Computed values

Within HSE06-D3(BJ)//r²SCAN+rVV10, the reaction Zr(OH)2* + 2 F* → ZrF2(OH)2(g) at the added Zr atom (originally bonded to 6 F) on β-ZrF4(100) bearing one additional ZrF4 unit (surface unit cell of 1.54 nm²) (remark: not checked against measurements) is found to have an E_des(etch product) of 2.18 eV.
Fe migration by the interstitial mechanism in MgO (Fm-3m) (path: the lowest for long-range travel, charge 0) was studied in r2SCAN (remark: not checked against measurements), where its migration energy equals 0.08 eV.
Zirconium-site aluminum in zirconium disilicide (ZrSi2) (Cmcm, no. 63) was studied in r2SCAN, where its q_Bader(Al) equals 1.78 e, its local magnetic moment on Al equals 0 μ_B, its trace of the relaxation volume tensor equals -1.2 Å^3 and its minimum Al-Si distance equals 2.62 angstrom.
Within r²SCAN with a full core hole, an O atom (neighbours Ga at 1.83 Å (which has 4 O), Zn at 1.93 Å (4 O), Zn at 1.95 Å (4 O)) in low-density a-InGaZnO4 model with ρ = 5.24 g·cm⁻³ (pristine structure from quench run 8, 1 eV line broadening, absolute energy scale set by the measured peak of ZnO) (remark: not checked against measurements; a learned potential made the glass) is found to have an O K-edge XAS peak cross-section (1st of 2 peaks) of 1.23 Mb and a σ_peak (O K-edge, 2nd of 2 peaks) of 0.49 Mb.
An O atom (bonded to 2 In and 2 Zn at 1.97 to 2.29 Å) in non-crystalline In–Ga–Zn oxide with [In]:[Ga]:[Zn] = 2:1:3 (defect-free quenched configuration #4) was studied in r²SCAN with semicore states (remark: such values missed their lab check; a learned potential made the glass), where its C_Q (e²qQ/h) of ¹⁷O equals 3.09 MHz.
Within r2SCAN, molybdenum disilicide (MoSi2) (P6222, no. 180) (C40-type, [2-1-10] tensile loading, transverse and shear stresses relaxed) (remark: treated as a metal, though r2SCAN gives it a small gap) is found to have a true axial stress σ_t under 15% tensile strain of 31.5 GPa, a true axial stress σ_t under 17.5% tensile strain of 32.0 GPa, a true axial stress σ_t under 20% tensile strain of 31.6 GPa and a true axial stress σ_t under 22.5% tensile strain of 30.2 GPa.
Within LAK on r²SCAN geometries, an O atom (bonded to 1 In, 1 Ga and 2 Zn at 1.90 to 2.33 Å) in amorphous In-Ga-Zn oxide (In:Ga:Zn = 1:3:2) (defect-free, quenched sample 6) (remark: such values missed their lab check; a learned potential made the glass) is found to have a C_Q (e²qQ/h) of ¹⁷O of 4.36 MHz.
a bilayer of GaSe-type GaInS2 (S-Ga-In-S from the bottom) on SnSe2 in AbC BaaB stacking (sites lettered from the bottom, anions in capitals, strained to a common lattice) was studied in LDA (remark: not checked against measurements), where its E_v vs. top-surface vacuum level equals -6.316 eV and its conduction band minimum relative to the top vacuum level equals -5.745 eV.
P on Si's site next to Ti on Hf's site in HfSiO4 (I41/amd) (charge -2, spin 1/2, about C1 symmetry, nucleus: Ti with 7 O at 2.05 to 2.55 Å, part of the defect and with the most spin) was studied in HSE06 (remark: transition-metal guests' couplings missed their lab check; the orbital term is left out, and may be large), where its dipolar hyperfine constant T for ⁴⁷Ti (A∥ = a_iso + 2T) equals 18.4 MHz.
the reaction Pt(CH3)3(Cp)* + O* → Pt(cyclo[CCHCHCHCH])(CH3)3* + OH* on Pt(111) was studied in rev-vdW-DF2 (remark: this method missed its lab check), where its E_a relative to separately adsorbed reactants equals 0.88 eV.
Silicon-site zirconium next to a vacant silicon site in α-quartz silica (spin-polarized, total moment 0 μB at charge state 0 and 1 μB at charge state -1) was studied in DD-r²SCAN (remark: a lower electronic state was found; the carrier changes its orbital on the way; one vibration describes it poorly; other motions may carry the capture; such barriers missed their lab check, and real ones can be far lower), where its Marcus barrier for conduction-band electron capture by the 0 charge state equals 0.24 eV.
Within LAK on r²SCAN geometries, an O atom (bonded to 4 Zn at 1.93 to 2.03 Å) in amorphous Ga-Zn mixed oxide with a molar Ga-to-Zn ratio of 1:2 (defect-free quenched configuration #5) (remark: such values missed their lab check; a learned potential made the glass) is found to have a C_Q (e²qQ/h) of ¹⁷O of 1.59 MHz.
Titanium-site iridium in tetragonal barium titanate was studied in r2SCAN (remark: the perfect host is probably unstable at 0 K), where its distance between Ir and its nearest neighbor O in the 0 charge state equals 2.00 angstrom, its off-centre displacement of the Ir atom at charge 0 equals 0.12 angstrom, its distance between Ir and its nearest neighbor O in the -1 charge state equals 2.06 angstrom and its off-centre displacement of the Ir atom at charge -1 equals 0.13 angstrom.
Within ωB97M-V//ωB97X-D3(BJ), the reactant complex of the gas-phase insertion CoCl2 + SiCl2 → Co(SiCl3)Cl (quartet) (remark: not checked against measurements) is found to have an enthalpy at 298 K with respect to the infinitely separated reactants of -118.0 kJ mol⁻¹.
Within PBE0-D3(BJ)/SMD//B3LYP-D4, the aqueous cleavage of the Ta-O bond of TaO(OH)2-OTaO(OH)2 (a cluster model of Ta2O5) by OH⁻ (4 further explicit waters, etchant at 1 mol/L, hydrolysis) (remark: this method missed its lab check; the change with temperature is unreliable; the metal has fewer neighbors than in many solids, so may react far more easily than its film; the metal may hold too few waters; ωB97M-V's barriers on metals are below measured ones; forms with a further bridge, which can be much lower, were left out) is found to have a base-10 logarithm of the per-bond Eyring rate in s⁻¹ at 80 °C and an etchant concentration of 1 mol L⁻¹ of 4.9.
Oxygen-site chlorine in rutile tin dioxide (charge state +1, free-carrier scattering neglected, defect concentration 1 × 10²⁰ cm⁻³) was studied in HSE06 (partly with r²SCAN force constants) + T-matrix and Boltzmann transport (remark: the same calculation in r2SCAN missed its lab check on dopants that give free carriers; the defect's scattering is probably a little low; rough, as an atom is too loosely held to be harmonic), where its average phonon-defect scattering rate at 1.5 THz equals 1.2 ns⁻¹, its average phonon-defect scattering rate at 2 THz equals 2.6 ns⁻¹, its average phonon-defect scattering rate at 3 THz equals 45 ns⁻¹, its average phonon-defect scattering rate at 4 THz equals 41 ns⁻¹, its average phonon-defect scattering rate at 6 THz equals 56 ns⁻¹ and its average phonon-defect scattering rate at 8 THz equals 75 ns⁻¹.
Y on Ti's site in amorphous Ti35Al15N50 (mean over sites) was studied in r2SCAN (remark: not checked against measurements; a learned potential made the glass), where its substitution energy relative to bulk Y and bulk Ti equals 0.07 eV.
Within PBEsol ΔSCF on r²SCAN+rVV10 geometries, a C atom (bonded to N and 3 C) of intact adsorbed tBuNH2 on clean Mo(110) (coverage 0.89 × 10¹⁴ cm⁻²) (remark: its lab check passed, but had no case like this) is found to have a C 1s core-level binding energy relative to E_F (calibrated against one experimental peak) of 286.65 eV.
Within r²SCAN+rVV10, fluorinated anatase TiO2(101), with 5.2 terminal F and 5.2 bridging F per nm², after adsorbing 3.4 HF per nm² (surface unit cell of 1.16 nm²) (remark: a rebuilt layer, which a real surface needn't reach; from a provisional projection) is found to have a baseline mean ICOHP per surviving O–Ti back bond, prior to modification, surface O that goes on to bond 1 added H of -3.98 eV and a mean ICOHP of the intact O–Ti back bonds after modification, for surface O bonded to 1 added H of -3.87 eV.
HCN adsorbed on Al/Ir-terminated IrAl(110) precovered with 15.6 Al per nm² (1.02 nm² cell) was studied in RPBE//rev-vdW-DF2 (remark: the same calculation in rev-vdW-DF2 missed its lab check on clean surfaces), where its binding energy to the surface (negative if bound) equals -0.71 eV and its E_ads − E_ads(clean surface), positive if weaker equals -0.21 eV.
Within PBE0-D3(BJ)/SMD//B3LYP-D4 with no outer waters and a literature proton hydration energy, the aqueous-phase reaction B(C4H4O6)(OH) + H2O → B(C4H4O6)(OH)2⁻ + H⁺ (ligand, in any protonation state: L-tartrate) (remark: the same calculation in ωB97M-V/SMD missed its lab check; the method's mean absolute error on like measurements is 4.1 log units) is found to have a −log K_a at 25 °C of 1.1.
platinum cobaltate delafossite was studied in r2SCAN, where its cell parameter a equals 2.8224 angstrom and its unit-cell edge length c equals 17.7883 angstrom. Experiment gives it a = 2.823, c = 17.808 Å (delafossite, hexagonal setting, powder XRD).
the surface reaction Ni(tmeda)Cl2(a) + Zn(a) → Ni(tmeda)Cl(a) + ZnCl(a) on a Ni(111) slab (tmeda: tetramethylethylenediamine) was studied in harmonic transition-state theory on RPBE//rev-vdW-DF2 (remark: only an estimate, as no saddle converged), where its common logarithm of the rate constant of the forward reaction in s⁻¹ per site, at 200 °C and unit coverages equals 5.7, its common logarithm of the rate constant of the forward reaction in s⁻¹ per site, at 300 °C and unit coverages equals 6.8, its common logarithm of the rate constant of the forward reaction in s⁻¹ per site, at 400 °C and unit coverages equals 7.6 and its log10 of the site-normalized backward rate constant in s⁻¹ at unit coverages, 300 °C equals -4.3.
Within r²SCAN+rVV10, 6-layer MoS2 with AbA BcB AbA BcB CaC AbA stacking (stacking listed bottom to top, anions in uppercase) (remark: not checked against measurements) is found to have an E_VBM(Γ) − E_vac (top side) of -5.602 eV, a VBM weight on layer 1 from the bottom of 1 %, a VBM weight on layer 2 from the bottom of 5 %, a VBM weight on layer 3 from the bottom of 13 %, a VBM weight on layer 4 from the bottom of 30 % and a VBM weight on layer 5 from the bottom of 39 %.